crystal  space group  system  method  remark  result  expt.
Ca-Ag-Zn compound Ca₈AgZn₂  C2/m, No. 12  -  r²SCAN  -  volume 32.1 Å³ per atom  -
lithium lead osmium oxide (LiPb₂OsO₆)  I4/m, No. 87  -  r²SCAN  -  field gradient Vzz (Os) -4.76 ×10²¹ V/m²; field gradient's asymmetry (Os) 0.00; quadrupole coupling size (Os) 99.0 MHz; highest NQR line (Os) 49.5 MHz  -
Mn-Co compound MnCo₃  I4/mmm, No. 139  -  r2SCAN+SOC  -  orbital moments (spins along c, Mn) 0.013 μB; orbital moments (spins along a, Mn) 0.016 μB  -
HfPd2Au2  C2/m  -  r²SCAN  -  field gradient Vzz (Hf) -4.27 ×10²¹ V/m²; quadrupole coupling size (Hf) 348 MHz; highest NQR line (Hf) 72.4 MHz  -
B₂Ba₂CaO₆  C2/m, No. 12  -  r²SCAN  -  mean linear thermal expansion at 300 K 12.8 ppm/K; fully quasi harmonic thermal expansion at 300 K 13.9 ppm/K; mean Gruneisen parameter at 300 K 1.40; thermal pressure at 300 K 2.9 MPa/K; zero point swelling 0.79 % of volume; volume at 300 K 14.06 Å³/atom  volume = 13.76 Å³/atom (diffraction)
AcFeIO₆  P312, No. 149  -  r2SCAN shifted to the HSE06 gap  -  refractive index at 589 nm 1.02  -
Ba-Rh-Pd compound Ba₈Rh₂Pd  C2/m, No. 12  -  r²SCAN  -  resistivity times mean free path along worst axis 44.3 ×10⁻¹⁶ Ω m²; spin polarisation of current 4 %  -
LaAgMo2O8  I-4  -  r²SCAN  -  electron Frohlich coupling 3.80; electron polaron binding 196 meV  -
HfTiO4  P-1  interstitial H  DD-RSH-CAM  further charges may be stable  transition level below conduction band (+1/0) 1.81 eV  -
HfO2  Pca21  interstitial Co  r2SCAN with HSE06 band edges  -  transition level above valence band (+3/+2) 1.96 eV; transition level below conduction band (+3/+2) 4.12 eV; transition level above valence band (+2/+1) 2.58 eV; transition level below conduction band (+2/+1) 3.50 eV; transition level above valence band (+1/0) 3.99 eV; transition level below conduction band (+1/0) 2.10 eV  -
P4₁2₁2 TeO₂(110) deposited on C2/c SrGeO₃(10-1)  -  -  r2SCAN+rVV10  -  work of separation 0.80 J/m²; interface dipole -0.91 eV  -
cobalt iridium oxide (Co₂IrO₆)  P4₂/mnm, No. 136  -  r2SCAN+U  -  sizes of spin moments (with spin-orbit coupling, Ir) 0.17 μB  -
sodium calcium osmium oxide (Na₃Ca₃OsO₈)  R-3m, No. 166  -  r²SCAN  -  field gradient Vzz (Os) -27.3 ×10²¹ V/m²; field gradient's asymmetry (Os) 0.00; quadrupole coupling size (Os) 567 MHz; highest NQR line (Os) 284 MHz  -
Eu(OH)I  C2/m  -  r2SCAN+SOC  -  magnetic anisotropy constant 0.050 MJ/m³; magnetic anisotropy energy 0.029 meV per magnetic atom  -
a-Ti₀.₈Ga₀.₂O₁.₉ on a GaN substrate  -  -  r²SCAN  a learned potential made the glass  insulator density 3.468 g/cm³; insulator's optical permittivity 4.238  -
copper gold fluoride (Cu₂AuF₈)  P-1, No. 2  -  r2SCAN+U+rVV10  -  sizes of spin moments (with spin-orbit coupling, Cu) 1.00 μB; net spin moment (with spin-orbit coupling) 2.98 μB per formula unit  -
Li(O2)4  R-3m  -  r²SCAN  -  highest NQR line (Li) 0.049 MHz  -
barium silver tin sulfide (BaAg₂SnS₄)  I222, No. 23  -  r²SCAN  -  rms displacement at 298 K (Ag, a) 0.140 Å; rms displacement at 298 K (Ag, b) 0.179 Å; rms displacement at 298 K (Ag, c) 0.178 Å; rms displacement at 298 K (Ba, a) 0.132 Å; rms displacement at 298 K (Ba, b) 0.124 Å; rms displacement at 298 K (Ba, c) 0.110 Å  -
thallium cerium vanadium selenide (Tl₃Ce₂VSe₆)  C2/m, No. 12  -  r2SCAN+rVV10  -  electrons per atom (filled shells, Ce 4f) 1.1; band centre from the Fermi level (filled shells, Ce 4f) -0.40 eV  -
lanthanum iridium gold germanide (LaIrAuGe₂)  P4/nmm, No. 129  -  r²SCAN  -  field gradient Vzz (Ir) 1.57 ×10²¹ V/m²; field gradient's asymmetry (Ir) 0.00  -
Mg6IrBi2  P-62m  193Ir Mössbauer spectrum  r²SCAN  -  quadrupole splitting (Ir) 1.52 mm/s; field gradient Vzz (Ir) 9.83 ×10²¹ V/m²; field gradient's asymmetry (Ir) 0.00  -
BeCu₂Se₄Si  I-42m, No. 121  -  r²SCAN  signs depend on the cell's orientation  second-harmonic coefficient (d14) -1.18 pm/V  -
La-Pt-Cu compound La₄Pt₂Cu₅  P2/m, No. 10  -  r²SCAN  -  field gradient Vzz (Pt) 30.6 ×10²¹ V/m²; field gradient's asymmetry (Pt) 0.62  -
molybdenum-zirconium amorphous alloy (71 at.% Mo and 29 at.% Zr)  -  -  r²SCAN  a learned potential made the glass  Young's modulus 90.889 GPa  -
C₂₆H₂₉HgNO₃  P1, No. 1  -  r2SCAN+rVV10  -  quadrupole coupling size (Hg) 1124 MHz; highest NQR line (Hg) 562 MHz  -
zirconium-tantalum-calcium-titanium amorphous alloy (30 at.% Zr, 28 at.% Ta, 27 at.% Ca and 15 at.% Ti)  -  -  r²SCAN  a learned potential made the glass; the density missed its lab check  mean coordination by solid-angle shells 12.150; mean bond length by solid-angle shells 3.267 Å  -
YFe2BC  Cmcm  -  r2SCAN+SOC  -  orbital moments (spins along b, B) -0.005 μB; orbital moments (spins along a, Fe) 0.030 μB  -
lanthanum copper silicide (LaCuSi)  P6₃/mmc, No. 194  p-type conduction  r2SCAN+SOC  The undoped crystal's own electrons and holes change the coefficient by 10 μV/K or more up to 10²¹ per cm³ at 300 K, up to 10²¹ at 600 K and up to 10²¹ at 900 K, and the second set's often at heavier doping and lower temperature too. Those values, of which some even have their sign reversed, hang on the overlap, and on giving electrons and holes the same relaxation time. r2SCAN can close a real gap. HSE06 gives these bands no gap  Seebeck coefficient at 900 K (doping 1e+18 per cm³) -16 μV/K; Seebeck coefficient at 900 K (doping 1e+19 per cm³) -16 μV/K; Seebeck coefficient at 900 K (doping 1e+20 per cm³) -15 μV/K; Seebeck coefficient at 900 K (doping 1e+21 per cm³) -3 μV/K  -
Mg-Ir-In compound Mg₈Ir₂In  Cm, No. 8  -  r²SCAN  -  field gradient Vzz (Ir) 4.99 ×10²¹ V/m²; field gradient's asymmetry (Ir) 0.61; quadrupole coupling size (Ir) 98.5 MHz; highest NQR line (Ir) 52.2 MHz  -
Hf-Ni-Ir-Ga compound Hf₃Ni₂IrGa₃  P-62m, No. 189  193Ir Mössbauer spectrum  r²SCAN  -  quadrupole splitting (Ir) 5.11 mm/s; field gradient Vzz (Ir) 33.1 ×10²¹ V/m²; field gradient's asymmetry (Ir) 0.00  -
scandium gallium nitride (ScGa₇N₈)  Cm, No. 8  Mg_{Sc}, optimal growth conditions for forming the defect  r2SCAN with HSE06 band edges  further charges may be stable  formation energy with Fermi level in mid gap -0.04 eV  -
gallium titanium oxide (Ga₄TiO₈)  C2/m, No. 12  Tiᵢ, optimal growth conditions for forming the defect  r2SCAN with HSE06 band edges  further charges may be stable  formation energy with Fermi level in mid gap -1.65 eV  -